{"compound": "MgSe2", "space_group": "Pnnm", "method": "DFT (PBEsol)", "shear modulus (Hill average) [GPa]": 22.88, "Young's modulus (Hill average) [GPa]": 60.00, "Poisson's ratio (Hill average)": 0.311, "longitudinal speed of sound in a polycrystal [km/s]": 4.344, "transverse speed of sound in a polycrystal [km/s]": 2.274}
{"compound": "Zr₅VC₆", "space_group": "C2/m, #12", "method": "DFT (r2SCAN)", "shortest distance from Zr to its first shell of neighbours [Å]": 2.306, "longest distance from Zr to its first shell of neighbours [Å]": 2.394}
{"compound": "Fe₅PtNi₂", "space_group": "I4/mmm, #139", "method": "DFT (r2SCAN)", "formation energy [eV per atom]": -0.13}
{"compound": "C₆H₅FN₂S₂", "space_group": "P2₁/c, #14", "method": "rVV10", "shear modulus (Hill average) [GPa]": 4.89, "Young's modulus (Hill average) [GPa]": 13.15, "Poisson's ratio (Hill average)": 0.344}
{"compound": "Mg6Te5Se", "space_group": "C2/m", "system": "+3.6% shear strain between [001] and [010]", "method": "hybrid DFT (HSE06)", "electron effective mass [electron masses]": 0.23}
{"compound": "Zr₄AlSiC₂", "space_group": "P-6m2, #187", "method": "DFT (PBEsol)", "formation energy [eV per atom]": -0.78}
{"compound": "Hg3Sn2S2Te3", "space_group": "R3m", "method": "DFT (PBEsol)", "formation energy [eV per atom]": -0.16}
{"compound": "Bi₂S₃", "space_group": "Pccn, #56", "system": "+0.8% (001) biaxial strain", "method": "DFT (PBEsol)", "volume [Å³ per atom]": 27.5, "experiment": "unstrained Bi2S3 (Pnma): volume = 24.91 Å³/atom (diffraction)"}